| compound | symmetry | method | remark | volume [Å³ per atom] | observed |
|---|---|---|---|---|---|
| Y3GeTe2 | P-3m1 | PET-OMAD-S (machine-learned potential) | - | 27 | - |
| Co1 Cr1 | Pmma, No. 51 | MEAM (force field) | - | 11 | - |
| YIr3B2 | P6/mmm | DFT-r2SCAN | - | 13 | YIr3B2 (C2/m): volume 13.18 Å³/atom (diffraction) |
| Bi2 Cs1 F7 | Cmmm, No. 65 | DFT-PBEsol | - | 20 | - |
| Al5 Au1 Ru4 | P4/mmm, No. 123 | MACE-MPA-0 (machine-learned potential) | - | 14 | - |
| Bi1 La1 Y1 | P4/nmm, No. 129 | SevenNet-l3i5 (machine-learned potential) | - | 33 | - |
| Ir3Ge | I4/mcm | PET-OMat-S (machine-learned potential) | - | 15 | - |
| ordered Zr0.5Ti0.5O2 | Pmc21, No. 26 | rigid-ion Morse (force field) | - | 13 | - |
| WTiO4 | I41md | DFT-r2SCAN | - | 11 | - |
| Ca1 Ge8 Mg3 O20 | Pm, No. 6 | DFT-PBEsol | - | 10 | - |
| Sr2Pb4Te3Se3 | C2/m | DFT-r2SCAN | - | 33 | - |
| C1 Hf2 Si1 | P63/mmc, No. 194 | DFT-PBEsol | - | 15 | - |
| Cd1 Ga1 Sb1 Se1 | R3m, No. 160 | PET-OMAD-S (machine-learned potential) | - | 28 | - |
| B4 Co2 Ni1 Pt1 | Cm, No. 8 | DFT-HSE06 | - | 8 | - |
| Ge1 O6 Si1 Sn2 | C2/m, No. 12 | r²SCAN+D3(BJ) | - | 12 | - |
| Au1 Ni4 | C2/m, No. 12 | EAM (force field) | - | 12 | - |
| Cs2SnCl6 | P-3m1 | r²SCAN+SOC | - | 31 | Cs2SnCl6 (Fm-3m): volume 30.77 Å³/atom (diffraction) |
| S2 W3 | I4/mmm, No. 139 | rVV10 | - | 17 | - |
| Co4 Cu1 Ti5 | P4/mmm, No. 123 | DFT-r2SCAN | - | 14 | - |
| Ga2 Mg1 Te4 | R-3m, No. 166 | r²SCAN+D3(BJ) | - | 31 | - |
| BeZn4S5 | R3m | DFT-PBEsol | - | 18 | - |
| PdTl2BrCl5 | I4mm | DFT-PBEsol | - | 25 | - |
| Ba1 Ge2 N4 Sr1 | I-4, No. 82 | AM05 | - | 15 | - |
| Mo1 Pt5 Ta2 | Cmmm, No. 65 | DFT-HSE06 | - | 15 | - |
| Ge2 Rh2 Tb1 | I4/mmm, No. 139 | DFT-PBEsol | - | 17 | volume 17.43 Å³/atom (diffraction) |
| Al1 Hf1 N1 Zr2 | Cmcm, No. 63 | DFT-HSE06 | - | 17 | - |
| S3 Si1 Sr1 | Pm-3m, No. 221 | DFT (LDA) | - | 20 | - |
| Pd5 Si1 Zn2 | Pbam, No. 55 | PET-OMAD-S (machine-learned potential) | - | 14 | - |
| In3GaSc2P6 | C222 | DFT-r2SCAN | - | 25 | - |
| Ti1 W1 | Cmme, No. 67 | DFT-r2SCAN | - | 16 | - |
| Ti2Si | P-62m | MACE-MPA-0 (machine-learned potential) | - | 16 | - |
| Ga1 Mn3 | P63/mmc, No. 194 | MACE-MPA-0 (machine-learned potential) | not the ground state | 12 | - |